DFT results

formula	space group	case	theory	remark	result	experiment
cobalt	Fm-3m, No. 225	-	LDA	-	density of states within about 0.2 eV of the Fermi energy 1.109 states/eV per atom; average electron speed at the Fermi level 3.824 10⁵ m/s; spin polarisation near the Fermi level -70.91 %; maximum site-projected spin moment 1.601 Bohr magnetons	Co (cubic close-packed (fcc), nanocrystalline, Fm-3m): ordered moment 1.8 μB (film, 21.6 nm, for Co, 300 K, SQUID magnetometry)
ordered InP0.25Sb0.75	P3m1, No. 156	-	LDA	-	density of states within about 0.2 eV of the Fermi energy 0.060 states/eV per atom	-
Li2O3	Pn-3m, No. 224	-	r2SCAN	doubtful	density of states within about 0.2 eV of the Fermi energy 0.380 states/eV per atom	-
CeAl4	I4/mmm, No. 139	-	r2SCAN	-	density of states within about 0.2 eV of the Fermi energy 1.360 states/eV per atom; spin polarisation near the Fermi level 58.14 %; maximum site-projected spin moment 0.735 Bohr magnetons	-
Mo3Nb2VS12	-	sheet, +1.5% biaxial strain in its plane	PBEsol	-	density of states within about 0.2 eV of the Fermi energy 0.452 states/eV per atom	-
LiAg3Pd2H4	Amm2, No. 38	uniaxial strain ∥ [100]: +2%	MS2	-	density of states within about 0.2 eV of the Fermi energy 0.125 states/eV per atom	-
TiReS4	P-6m2	-	r2SCAN+D3(BJ)	-	density of states within about 0.2 eV of the Fermi energy 0.472 states/eV per atom; spin polarisation near the Fermi level 55.78 %; maximum site-projected spin moment 0.415 Bohr magnetons	-
RbCu4S3	P4/mmm, No. 123	+5.4% [110]/[001] shear strain	LDA	-	density of states within about 0.2 eV of the Fermi energy 0.504 states/eV per atom	-
Mn2PI	P3m1, No. 156	-	LDA	-	density of states within about 0.2 eV of the Fermi energy 0.514 states/eV per atom; average electron speed at the Fermi level 1.886 10⁵ m/s; maximum site-projected spin moment 3.290 Bohr magnetons	-
VW2Ge3Si3	Cm, No. 8	(001)-plane biaxial strain: -4.5%, cell clamped out of plane	SCAN	-	density of states within about 0.2 eV of the Fermi energy 0.285 states/eV per atom	-
Sr2TiRuO6	I4/m, No. 87	(001) biaxial strain, ε = -1.6%	PBEsol	doubtful: the run may have ended in a false, metastable or unconverged electronic or spin state	density of states within about 0.2 eV of the Fermi energy 0.557 states/eV per atom; maximum site-projected spin moment 0.000 Bohr magnetons	-
Au2In	P6_3/mmc, No. 194	-	vdW-DF-C09	-	density of states within about 0.2 eV of the Fermi energy 0.255 states/eV per atom	-